Computed values

When SrPbSn2O6 (P4/mmm) is calculated with SevenNet-l3i5 (machine-learned potential), the formation energy is -1.8 eV per atom. When V4RuCo (P4/mmm, tetragonal) is calculated with AM05 (remark: doubtful: it includes the strain energy of another functional's geometry), the formation energy is 0.4 eV per atom. When CSi3 (P3m1, trigonal) is calculated with PET-MAD-S 1.6 (machine-learned potential), the formation energy is 0.3 eV per atom. When PdWSi (Pnma, orthorhombic) is calculated with r2SCAN meta-GGA (remark: doubtful: it includes the strain energy of another functional's geometry), the formation energy is -0.2 eV per atom. When Mo3VP4 (Pmm2, orthorhombic) is calculated with DFT-LDA (remark: doubtful: it includes the strain energy of another functional's geometry), the formation energy is -0.8 eV per atom. We ran DFT (PBEsol) on Al6PAs5 (P3m1) and found that its formation energy is -0.5 eV per atom. When BiNaTeSe (P3m1, trigonal) (P3m1 order with 50% unlike pairs) is calculated with MACE-MPA-0 (machine-learned potential), the formation energy is -0.5 eV per atom. When NbW3S7Se (P3m1) is calculated with PBE+D3(BJ), the formation energy is -1.0 eV per atom. When SnTiSr2O6 (I4/m, tetragonal) is calculated with DFT (PBE) (remark: doubtful: it includes the strain energy of another functional's geometry), the formation energy is -2.6 eV per atom. We ran DFT (PBE) on BiPd2Sb (P-6m2, hexagonal) and found that its formation energy is -0.4 eV per atom. We ran DFT (PBE) on IrPtGeSi (Pm, monoclinic) and found that its formation energy is -0.6 eV per atom. As measured, SnCu2Ni (alloy, Fm-3m) has a formation enthalpy of -56.39 kJ/mol (298 K, tin solution drop calorimetry). When SnCu2Ni (Pmmn, orthorhombic) is calculated with DFT (PBEsol), the formation energy is -0.1 eV per atom.